DFT results

formula & symmetry & system & experiment & functional & volume [Å³/atom] \\
\hline
Nb₂W₃Co₄ & No. 164 & - & - & SevenNet-0 (machine-learned potential) & 14 \\
Mo5RuAgAl & Pmm2 & - & - & HISS & 15 \\
CrB-type ZrSi & - & - & volume 17.49 Å³/atom (diffraction) & rev-vdW-DF2 & 18 \\
Cd₂Ge₂AsP₃ & No. 5 & ε_[100] = +2%, uniaxial & - & hybrid DFT (HSE06) & 23 \\
Sr₂Ca₂Ru₄SiGe₃ & No. 107 & - & - & PET-OMAD-S (machine-learned potential) & 21 \\
Sc2FePd & P4/mmm & - & - & HSEsol & 16 \\
Ca₂H₃Cl & No. 164 & - & - & SevenNet-0 (machine-learned potential) & 14 \\
Au₄Co₃ & No. 139 & - & - & DFT (PBEsol) & 14 \\
Ti₂Ni₃ & No. 12 & - & - & DFT (r2SCAN) & 13 \\
Zr₂InC MAX phase & - & - & - & DFT (r2SCAN) & 18 \\
DyMn₂Si₂ & No. 139 & - & - & DFT (PBEsol) & 15 \\
Sr4SbTe2Cl & I4/mmm & +2.4% biaxial strain in the (100) plane & - & SevenNet-0+D3(BJ) (machine-learned potential) & 37 \\
ZrTiSb & P4/nmm & - & - & r2SCAN+D3(BJ)-ATM & 20 \\
SrSnO₃ & No. 221 & under 10 GPa & SrSnO3 (Pnma) at ambient pressure: volume 13.07 Å³/atom (diffraction) & TPSSh & 13 \\
ZrCu2Sn2 & I4/mmm & - & - & DFT (LDA) & 18 \\
Ti₂VNi & No. 123 & - & - & PET-OMat-S (machine-learned potential) & 14 \\
Sr₄Zn₃HgAs₄ & No. 1 & - & - & DFT (r2SCAN) & 26 \\
CaSn2N2 & R-3m & - & - & r2SCAN+D3(BJ) & 18 \\
Sn5S4Te & C2/m & - & - & HSEsol & 25 \\
Zr₄IrCu & No. 65 & - & - & DFT (PBEsol) & 19 \\
Hg₂SeTe & No. 31 & - & - & TPSS & 34 \\
BaP & No. 189 & - & - & PET-MAD-S 1.6 (machine-learned potential) & 33 \\
Sr2Ru4Ge2AsP & Amm2 & - & - & MACE-MPA-0 (machine-learned potential) & 19 \\
BaSrAgBi & F-43m & at 6 GPa & - & LC-ωPBE+SOC & 30 \\
Y3LiNiCuAl3 & P-6 & - & - & optB86b-vdW & 19 \\
Rh & No. 194 & -2% (0001) biaxial strain & unstrained Rh (Fm-3m): volume 13.75 Å³/atom (diffraction) & PET-OMat-S (machine-learned potential) & 14 \\
InAl₂N₃ & No. 156 & ε_[0001] = -1.5%, uniaxial & - & DFT (r2SCAN) & 12 \\
CaO & - & under 8 GPa & CaO (Fm-3m) at ambient pressure: volume 13.92 Å³/atom (298 K, diffraction) & DFT (PBEsol) & 13 \\
Au₄SrAs₂ & No. 166 & - & - & DFT (r2SCAN) & 21 \\
RbCrF6 & R-3 & -2.4% biaxial strain in the (0001) plane & - & DFT (r2SCAN) & 14 \\
TiFeIrIn & No. 216 & - & - & hybrid DFT (HSE06) & 15 \\
PdPbS₄ & No. 12 & - & - & r2SCAN+rVV10 & 21 \\